Within DFT (PBEsol), the (001) face of FeAs₄ (space group #15) (8.9 Å film) (remark: doubtful) is found to have a calculated band gap of 0.00 eV.
The (001) surface of rutile GeO2 (space group P42/mnm) (7.2 Å film) was studied in HSE06@PBE, where its calculated band gap equals 2.30 eV. Measurements on bulk GeO2 (rutile, P42/mnm) find a band gap of 4.68 eV (10 K, optical absorption).
Within hybrid DFT (HSE06), LaSbO₄ (space group #36) is found to have a calculated band gap of 3.97 eV.
The (101) surface of stishovite (SiO2) (space group P42/mnm) (11.3 Å film) was studied in HSE06@PBE, where its calculated band gap equals 5.77 eV. Experiment gives bulk SiO2 (P42/mnm) an optical gap of 8.75 eV (single crystal, 290 K, optical absorption threshold).